Calculated properties

We ran GGA-PBE on Mo5NbN6 [P-3m1] and found that its calculated energy band gap is 0.00 eV.
We ran WC on BiPd [Cmc21] (+0.8% biaxial strain in the (100) plane) and found that its calculated energy band gap is 0.00 eV. In experiments on unstrained BiPd (orthorhombic, Cmc21), the band gap is 0 eV (a metal, no gap).
When Ti2NiMgO6 [R3] (at 2.5 GPa) is calculated with vdW-DF-C09, the calculated energy band gap is 1.15 eV.
We ran DFT-LDA on WNbSe4 [Cmmm] and found that its calculated energy band gap is 0.00 eV.
We ran GGA-PBEsol on TiZrBa2O6 [Pmm2] (+1.5% uniaxial strain along [001], other dimensions held) and found that its calculated energy band gap is 2.37 eV. In experiments on unstrained TiZrBa2O6 (alloy, Pm-3m), the band gap is 3.3 eV (diffuse reflectance).
When ScAuF4 [Cmmm] is calculated with DFT-LDA, the calculated energy band gap is 0.82 eV.
We ran RPBE on GeInSbSe4 [I-4m2] and found that its calculated energy band gap is 0.00 eV.
When ZrBi2PbO6 [R3] (R3 order with 20% unlike pairs) is calculated with HSE, the calculated energy band gap is 2.79 eV.
We ran GGA-PBEsol on LaOCl [P4/nmm] (on the lattice of YOCl) and found that its calculated energy band gap is 3.18 eV.
We ran HSE06@PBE on an ultrathin sheet of Sb2SSeTe and found that its calculated energy band gap is 1.39 eV.
When Au2CuSn3 [P-3m1] (-1% uniaxial strain along [1-100]) is calculated with r²SCAN, the calculated energy band gap is 0.00 eV.
We ran HSEsol on an ultrathin sheet of ScTeCl (-1% uniaxial strain along a shortest lattice vector) and found that its calculated energy band gap is 2.95 eV.
When SnHfO4 [P-4m2] (at 5 GPa) is calculated with GW (G₀W₀@PBE), the calculated energy band gap is 3.22 eV.
When Ga3InTe2Se2 [P3m1] (at 2 GPa) is calculated with HSE, the calculated energy band gap is 0.63 eV.
When InS [P-6m2] (on the lattice of InSe) is calculated with PBE+D3, the calculated energy band gap is 0.37 eV. As measured, unstrained InS (orthorhombic, Pnnm) has a band gap of 1.9 eV.
We ran GGA-PBE on layered CoLiO2 [R-3m] (+1.5% uniaxial strain along [0001]) (remark: doubtful) and found that its calculated energy band gap is 1.02 eV.
We ran MS2 on cubic BaSnO3 [Pm-3m] and found that its calculated energy band gap is 1.24 eV. In experiments on it, the band gap is 3.0 eV.
When Ge2SbBiTe5 [P3m1] is calculated with HSEsol (remark: doubtful: the gap is so narrow that the bands may be crossed or inverted), the calculated energy band gap is 0.08 eV.
When WSnO5 [Pm] is calculated with GW (G₀W₀@PBE), the calculated energy band gap is 1.82 eV.
We ran rev-vdW-DF2 on TaNb4N5 [Cm] (+3% biaxial strain in the (001) plane, other dimensions held) and found that its calculated energy band gap is 0.00 eV.
We ran PW91 on AgYO3 [P6_3cm] (at 16 GPa) and found that its calculated energy band gap is 0.00 eV.
We ran GW (G₀W₀@PBEsol) on ordered Sc0.25Al0.75N [Pmm2] and found that its calculated energy band gap is 3.91 eV.
When GaAlAs2 [Pm] is calculated with r²SCAN, the calculated energy band gap is 1.45 eV.
We ran GGA-PBE on TaGaC2 [P6_3mc] and found that its calculated energy band gap is 0.59 eV.